We ran PBEsol on La2ZnVO6 (P4/mmm) and found that its formation energy is -2.77 eV/atom.
We ran PBEsol on CuScGaC2 (P-4m2) (remark: without LO-TO splitting) and found that its highest Γ-point phonon frequency is 526 cm⁻¹.
When CsRbH2 (P4/mmm) is calculated with vdW-DF-C09, the harmonic mean of the directional hole effective masses is 0.441 m₀, the Voigt–Reuss–Hill shear modulus is 12.04 GPa, the polycrystalline Young's modulus (Hill) is 28.81 GPa, the C11 is 52.13 GPa and the C12 is -2.68 GPa.
When K3W4O12 (Im-3m) (+1% axial strain in the [001] direction) is calculated with PBEsol, the calculated density is 7.335 g/cc, the ⟨d_NN⟩ is 2.072 Å, the shortest O nearest-neighbour distance is 1.941 Å, the maximum first-shell bond length around oxygen is 1.963 Å and the mean lateral strain ε_lat is -0.133 %.
We ran PBEsol on Ru2Ni2Cu (C2/m) ((100) in-plane biaxial strain of -2.4%) and found that its V/N is 11.6 A^3/atom.
When WCu5 (P6_322) is calculated with PET-MAD-S 1.6 (machine-learned potential), the V/N is 12.3 A^3/atom.
We ran PBE on Tb2Fe12P7 (P-6) and found that its formation energy is -0.73 eV/atom.
When monoclinic hafnium oxide (at 9 GPa) is calculated with WC (remark: doubtful), the harmonic mean of the directional hole effective masses is 1.415 m₀.
When ThPt2Si2 (I4/mmm) (-1.2% biaxial strain in the (100) plane) is calculated with LAK, the electronic density of states near the Fermi level (within about 0.2 eV) is 0.432 states/eV per atom.
We ran WC+SOC on C16 Zr2Ni (I4/mcm) (+1.6% biaxial strain in the (001) plane) and found that its computed band gap is 0.00 eV. Measurements on unstrained Zr2Ni (I4/mcm) find a band gap of 0 eV (a metal, no gap).
When C5Si7 (P3m1) is calculated with PBEsol, the electronic density of states near the Fermi level (within about 0.4 eV) is 0.188 states/eV per atom.
We ran LDA+SOC on CaCl2 (calcium chloride) (R-3m) (remark: doubtful) and found that its harmonic mean of the directional hole effective masses is 1.089 m₀.
We ran PBE+U on Li3V3NiO8 (C2) and found that its computed k-mesh bandgap (can be wider than the actual bandgap, values under 0.1 eV given as 0) is 1.28 eV.
We ran PET-OMat-S+D3(BJ) (machine-learned potential) on GaAlSb2 (Cm) (+3% uniaxial strain along [010]) and found that its E(ε) − E(0) is 5.769 meV atom⁻¹ and its axial stress under uniaxial loading (tensile positive) is 2.155 GPa.
When Mg5Hg3S4Se4 (R3m) is calculated with PET-OMat-S (machine-learned potential), the K_0 is 47 GPa.
We ran PET-OMat-S (machine-learned potential) on Bi2RuFeO6 (R3) (remark: without LO-TO splitting) and found that its highest Γ-point phonon frequency is 607 cm⁻¹.
We ran vdW-DF2 on Ti4ZnGaC2 (P-6m2) and found that its formation energy is -0.66 eV/atom.
When Ga5AlN5P (P3m1) is calculated with WC, the electronic density of states near the Fermi level (within about 0.4 eV) is 0.058 states/eV per atom.
When cubic lanthanum aluminate ((001) in-plane biaxial strain of -1.5%) is calculated with PET-MAD-S 1.6 (machine-learned potential), the V/N is 10.6 A^3/atom. In experiments on unstrained LaAlO3 (Pm-3m), the volume is 11.08 Å³/atom (diffraction).
When TiNiGePb (Pmn2_1) is calculated with PBEsol, the V/N is 17.8 A^3/atom.
We ran LDA on NaInBr4 (P3m1) and found that its formation energy is -1.07 eV/atom.
We ran LAK on Hf2SiGeO8 (Imm2) and found that its harmonic mean of the directional hole effective masses is 1.748 m₀.
When Ga3PAsSb (P3m1) (-1.5% biaxial strain in the (0001) plane) is calculated with LDA, the V/N is 22.6 A^3/atom.
When Pb2GeSiO8 (Cmm2) ((010) in-plane biaxial strain of +1%) is calculated with PET-MAD-S 1.6 (machine-learned potential), the V/N is 11.3 A^3/atom.
We ran PBEsol on C11b Hf2Cu and found that its V/N is 18.0 A^3/atom. In experiments on it, the volume is 18.64 Å³/atom (diffraction).
When MgTiGeO5 (Amm2) ((010) in-plane biaxial strain of +2.4%) is calculated with PBEsol, the V/N is 11.3 A^3/atom.
We ran PBE on In3AlGaAs5 (Cm) and found that its computed E_g^dir is 0.178 eV.
We ran r2SCAN on InGaO3 (Cm) (+1.6% strain along the [001] axis, no transverse cell relaxation) and found that its harmonic mean of the directional hole effective masses is 2.189 m₀, its E(ε) − E(0) is 2.733 meV atom⁻¹ and its axial stress under uniaxial loading (tensile positive) is 4.473 GPa.
We ran r2SCAN on Ag2H (P-3m1) (remark: without LO-TO splitting) and found that its highest Γ-point phonon frequency is 305 cm⁻¹.
When TiNiAl2 (Fm-3m) is calculated with PBE, the electronic density of states near the Fermi level (within about 0.2 eV) is 1.032 states/eV per atom, the avg. Fermi velocity v_F is 2.159 10⁵ m/s, the spin polarization ratio near the Fermi energy is 12.24 %, the Voigt–Reuss–Hill shear modulus is 14.01 GPa, the polycrystalline Young's modulus (Hill) is 40.46 GPa and the C11 is 123.5 GPa.
When AlB2-type YB2 (P6/mmm) is calculated with LDA, the V/N is 11.5 A^3/atom. When it is measured, the volume is 11.98 Å³/atom (diffraction).
We ran PBEsol on Al4P2AsSb (R3m) (remark: doubtful: the gap is so narrow that the bands may be inverted) and found that its harmonic mean of the directional hole effective masses is 0.272 m₀.